In experiments on unstrained CuAlO2 (P63/mmc), the volume is 9.99 Å³/atom (diffraction). According to CHGNet 0.3.0 (machine-learned potential), 2H-CuAlO2 (P63/mmc) (-4.5% uniaxial strain along [0001]) has an average volume per atom of 10 Å^3/atom. At the DFT (PBE) level, PtCu2 (P-3m1) (+1.5% biaxial strain in the (0001) plane) shows an average volume per atom of 14 Å^3/atom. At the DFT (PBE) level, MgCdB4C4 (P2/m) shows an average volume per atom of 10 Å^3/atom. According to DFT (PBEsol), Ir2PtNiGe4 (Pm) has an average volume per atom of 15 Å^3/atom.